{"formula": "CuCrVS4", "sg": "Imma", "xc": "r2SCAN with spin–orbit coupling", "spin magnetisation [T]": 0.40}
{"formula": "YHfCo4", "sg": "F-43m", "xc": "r2SCAN with spin–orbit coupling", "spin magnetisation [T]": 0.50}
{"formula": "Ti4Mn3Ga", "sg": "Pmmm", "xc": "r2SCAN with spin–orbit coupling", "spin magnetisation [T]": 0.23}
{"formula": "Fr2NaGdF6", "sg": "Fm-3m", "xc": "r2SCAN with spin–orbit coupling", "spin magnetisation [T]": 0.42}
{"formula": "CoNiCu2", "sg": "R3m", "xc": "r2SCAN with spin–orbit coupling", "spin magnetisation [T]": 0.65}
{"formula": "AgMgCr4Se8", "sg": "F-43m", "xc": "r2SCAN with spin–orbit coupling", "spin magnetisation [T]": 0.43}
{"formula": "Nb2MoCo", "sg": "P4/mmm", "xc": "r2SCAN with spin–orbit coupling", "spin magnetisation [T]": 0.24}
{"formula": "L1₂-ordered Pd3Ag", "xc": "r2SCAN with spin–orbit coupling", "spin magnetisation [T]": 0.10}
{"formula": "TaMoCo4", "sg": "F-43m", "xc": "r2SCAN with spin–orbit coupling", "spin magnetisation [T]": 1.17}
{"formula": "CaCr2Al20", "sg": "Fd-3m", "xc": "r2SCAN with spin–orbit coupling", "spin magnetisation [T]": 0.10}
{"formula": "MnRh5Al4", "sg": "P4/mmm", "xc": "r2SCAN with spin–orbit coupling", "spin magnetisation [T]": 0.41}
{"formula": "LaCo", "sg": "R-3m", "xc": "r2SCAN with spin–orbit coupling", "spin magnetisation [T]": 0.46}
{"formula": "CrIr3", "sg": "Pm-3m", "xc": "r2SCAN with spin–orbit coupling", "spin magnetisation [T]": 0.26}
{"formula": "SrMnFeP2", "sg": "I-4m2", "xc": "r2SCAN with spin–orbit coupling", "spin magnetisation [T]": 0.12}
{"formula": "Fr2TlCrF6", "sg": "Fm-3m", "xc": "r2SCAN with spin–orbit coupling", "spin magnetisation [T]": 0.18}
{"formula": "V6NiGa", "sg": "Pm-3", "xc": "r2SCAN with spin–orbit coupling", "spin magnetisation [T]": 0.32}
{"formula": "TaCrMnGa", "sg": "F-43m", "xc": "r2SCAN with spin–orbit coupling", "spin magnetisation [T]": 0.64}
{"formula": "GdYF6", "sg": "P-6", "xc": "r2SCAN with spin–orbit coupling", "spin magnetisation [T]": 0.74}
{"formula": "CaFe3Si2", "sg": "P63/mmc", "xc": "r2SCAN with spin–orbit coupling", "spin magnetisation [T]": 0.73}
{"formula": "TiCrRhGa", "sg": "F-43m", "xc": "r2SCAN with spin–orbit coupling", "spin magnetisation [T]": 0.77}
{"formula": "V6MnFe", "sg": "Pm-3", "xc": "r2SCAN with spin–orbit coupling", "spin magnetisation [T]": 0.19}
{"formula": "ScFe2", "sg": "Fd-3m", "xc": "r2SCAN with spin–orbit coupling", "spin magnetisation [T]": 0.90, "measured": "ScFe2 (P63/mmc): net moment 0.773 μB/atom (at 4 K, from magnetisation isotherms, on a powder)"}
{"formula": "Ti2FeCu", "sg": "Fm-3m", "xc": "r2SCAN with spin–orbit coupling", "spin magnetisation [T]": 0.07}
{"formula": "Ti3Mn2Co", "sg": "P4/mmm", "xc": "r2SCAN with spin–orbit coupling", "spin magnetisation [T]": 0.09}
{"formula": "Zr2FeCo", "sg": "Fm-3m", "xc": "r2SCAN with spin–orbit coupling", "spin magnetisation [T]": 0.22}
{"formula": "Fe2RhSi", "sg": "P4mm", "xc": "r2SCAN with spin–orbit coupling", "spin magnetisation [T]": 1.24}
{"formula": "Zr4VFe5", "sg": "P4/mmm", "xc": "r2SCAN with spin–orbit coupling", "spin magnetisation [T]": 0.18}
{"formula": "Cs2CuHgF6", "sg": "I4/mmm", "xc": "r2SCAN with spin–orbit coupling", "spin magnetisation [T]": 0.07}
{"formula": "Heusler Cu2MnIn", "xc": "r2SCAN with spin–orbit coupling", "spin magnetisation [T]": 0.80, "measured": "saturation magnetisation 0.77 T (low temperature, T to 0 K)"}
{"formula": "Hf6Co7Ga16", "sg": "Fm-3m", "xc": "r2SCAN with spin–orbit coupling", "spin magnetisation [T]": 0.12}
{"formula": "C16H20Gd2O20S2", "sg": "P-1", "xc": "r2SCAN with spin–orbit coupling", "spin magnetisation [T]": 0.28}
{"formula": "FeNi5Zn4", "sg": "P4/mmm", "xc": "r2SCAN with spin–orbit coupling", "spin magnetisation [T]": 0.40}